Calculated properties

formula & symmetry & observed & functional & longitudinal speed of sound [km/s] & transverse speed of sound [km/s] & Debye temperature [K] \\
\hline
c-boron monophosphide & - & Debye temperature 985 K & DFT-PBEsol & 11.4 & 7.37 & 1062 \\
half-Heusler titanium nickel stannide & - & Debye temperature 417 K (calorimetric, low-temperature specific heat) & revPBE & 5.43 & 3.07 & 388 \\
rock-salt RbI & Fm-3m & longitudinal speed of sound 2.24 km/s (B1, polycrystal), transverse speed of sound 1.198 km/s (298 K), Debye temperature 103 K & DFT-PBE & 2.17 & 1.20 & 103 \\
La2S3 & Pnma & Debye temperature 317 K (α) & revPBE & 4.62 & 2.46 & 276 \\
cadmium selenochromite spinel & - & Debye temperature 360 K (spinel, 90 K) & RPBE & 4.15 & 2.15 & 248 \\
rutile tin(IV) oxide & - & longitudinal speed of sound 6.91 km/s (rutile, polycrystal), transverse speed of sound 3.818 km/s (rutile, 298 K, Hill average from single-crystal constants, ultrasonic pulse), Debye temperature 570 K & DFT-PBEsol & 6.72 & 3.59 & 505 \\
K4Si23 & Pm-3n, cubic & Debye temperature 577 K (type-I clathrate) & LAK & 8.21 & 5.04 & 607 \\
A15 Ti3Ir & Pm-3n & Debye temperature 238 K (calorimetric, specific heat) & PBE+D3 & 4.74 & 1.44 & 197 \\